Simulation summary

monoclinic InGaNAs (Cm, No. 8)
functional: PBEsol
formation enthalpy: -0.03 eV/atom

monoclinic GeSiN2O (Cc, No. 9), (010)-plane biaxial strain: -1.5%
functional: PBEsol
longest center-to-vertex distance in the Si coordination polyhedron: 1.730 Å
out-of-plane strain ε⊥ for the (010) orientation: 0.704 %

3R-MoSSe (R3m, No. 160), +2% [11-20] uniaxial strain, lateral dimensions fixed
functional: PBE+D3(BJ)
hole effective mass mh* harmonically averaged over directions: 0.728 m0
energy relative to the unstrained structure: 4.299 meV/atom
uniaxial stress σ (positive in tension): 3.881 GPa

HfTaSi2 (P4/mmm)
functional: LDA
volume: 17.1 Å³/atom

wurtzite CdS (P63mc), -1% biaxial strain in the (10-10) plane
functional: LDA
volume: 23.5 Å³/atom
measured: unstrained CdS (P63mc): volume = 25.12 Å³/atom (diffraction)

tetragonal zirconium orthogermanate (I-4m2, No. 119), under 4 GPa
functional: PBEsol
volume: 12.2 Å³/atom
measured: ZrGeO4 (I41/a) at ambient pressure: volume = 10.41 Å³/atom (diffraction)

fcc cobalt metal
functional: PBE
N(E) within ~0.2 eV of EF: 1.135 states/eV per atom
average vF: 3.786 10⁵ m/s
spin polarization near EF: -74.36 %
maximum site-projected spin moment: 1.677 Bohr magnetons
arithmetic mean of the Voigt and Reuss shear moduli: 99.94 GPa
Hill Young's modulus EH: 260.9 GPa
measured: Young's modulus = 199.7 GPa (β (fcc), 298 K); Co (P63/mmc): shear modulus = 77.47 GPa (polycrystal, averaged literature data, extrapolated to 0 K with empirical linear temperature law); Co (cubic close-packed (fcc), nanocrystalline, Fm-3m): ordered moment = 1.8 μB (film, 21.6 nm, for Co, 300 K, SQUID magnetometry)

orthorhombic MoHfS4 (Cmmm, No. 65)
functional: PET-OMat-S (machine-learned potential)
remark: without LO-TO splitting
highest phonon wavenumber at q = 0 (without LO–TO splitting): 413 1/cm

monoclinic In2GaAlS5O (Cm, No. 8)
functional: PBEsol
formation enthalpy: -0.86 eV/atom

monoclinic AuInI4 (C2/m, No. 12)
functional: HSE06@PBE
remark: doubtful: the step to a band edge, which was taken from another method's bands, may not hold here
computed energy band gap: 0.84 eV

orthorhombic LaBiAl2O6 (Imm2, No. 44)
functional: r2SCAN
formation enthalpy: -2.99 eV/atom

orthorhombic TiWSi4 (F222, No. 22)
functional: PET-MAD-S 1.6 (machine-learned potential)
formation enthalpy: -0.39 eV/atom

rutile HfO2 (P42/mnm)
functional: PBE
theoretical density: 9.181 g/cm^3
nearest-neighbor distance averaged over all atoms: 2.095 Å
a: 4.859 Å
lattice parameter c: 3.224 Å
smallest separation between any hafnium atom and another atom: 2.095 Å
measured: HfO2 (phase not stated): density = 10.108 g/cm³ (X-ray diffraction)

rhombohedral PdNiSi4 (R-3m, No. 166)
functional: PET-OMat-S (machine-learned potential)
elastic stiffness c44: 27.85 GPa
Poisson's ratio from the Hill-averaged bulk and shear moduli: 0.388
vL (polycrystal): 5.816 km/s
transverse acoustic velocity vT in polycrystalline form: 2.490 km/s
elastic Debye temperature θD: 341.0 K

trigonal NbWSSe3 (P3m1, No. 156)
functional: GFN1-xTB (tight binding)
B0: 52 GPa

In2SeS, freestanding sheet, under an in-plane biaxial strain of +2%
functional: HSE03
computed lowest direct bandgap: 1.910 eV

monoclinic Ir2Ni6TaSi3 (Pm, No. 6)
functional: PET-OMat-S (machine-learned potential)
volume: 12.3 Å³/atom

trigonal Nb3VC3Si (P3m1, No. 156)
functional: PBE
N(E) within ~0.4 eV of EF: 0.503 states/eV per atom

rhombohedral MgGeSn2O6 (R3, No. 146)
functional: PBEsol
remark: doubtful: it includes the strain energy of another functional's geometry
formation enthalpy: -1.73 eV/atom

monoclinic Tl4Ga4SSe7 (Pm, No. 6), (001)-plane biaxial strain: +1%
functional: r2SCAN+rVV10
computed lowest direct bandgap: 0.263 eV

Ge3Si (P-4m2)
functional: LDA
elastic Debye temperature θD: 402.9 K

HfVS4, sheet
functional: RPBE
N(E) within ~0.2 eV of EF: 0.481 states/eV per atom
spin polarization near EF: 95.65 %
maximum site-projected spin moment: 1.260 Bohr magnetons

orthorhombic Pb2SnTiO6 (Imm2, No. 44)
functional: MACE-MPA-0 (machine-learned potential)
lowest ω_opt(Γ) (< 0 if imaginary): -42.00 1/cm

K3Sb (P63/mmc), at 1 GPa
functional: PET-OMAD-S (machine-learned potential)
volume: 38.8 Å³/atom
measured: K3Sb (P63/mmc) at ambient pressure: volume = 42.02 Å³/atom (diffraction)

rhombohedral Zn2STe (R3m, No. 160), uniaxial [0001] strain of +1.5%
functional: r2SCAN
remark: without LO-TO splitting
highest phonon wavenumber at q = 0 (without LO–TO splitting): 290 1/cm

monoclinic TiVO4 (P2_1/m, No. 11), uniaxial [010] strain of -2%
functional: PBEsol
net magnetization: 0.17 μ_B/atom

VMoS2Se2 (P-6m2), on the lattice of WMoS2Se2
functional: PBE+D3(BJ)
N(E) within ~0.2 eV of EF: 0.228 states/eV per atom
spin polarization near EF: -5.18 %
maximum site-projected spin moment: 0.808 Bohr magnetons

B2 NiAl (Pm-3m), on the lattice of IrAl
functional: MACE-MPA-0 (machine-learned potential)
vL (polycrystal): 5.013 km/s
transverse acoustic velocity vT in polycrystalline form: 2.695 km/s
elastic Debye temperature θD: 375.0 K

molybdenum(IV) telluride, freestanding sheet, uniaxially strained in-plane by +1.5%, normal to a shortest lattice vector, remaining dimensions unchanged
functional: PBE
work function: 4.54 eV

hexagonal PtMoS4 (P-6m2, No. 187)
functional: PBE+D3(BJ)
N(E) within ~0.2 eV of EF: 0.524 states/eV per atom

monoclinic PtNiCu2 (C2/m, No. 12)
functional: PBEsol
N(E) within ~0.2 eV of EF: 0.607 states/eV per atom
average vF: 4.571 10⁵ m/s
isotropically averaged Drude plasma energy: 5.827 eV
directionally averaged resistivity–mean free path product: 8.256 10⁻¹⁶ Ω m²

trigonal CuBiPCl (P3m1, No. 156)
functional: revPBE+D3
computed lowest direct bandgap: 1.133 eV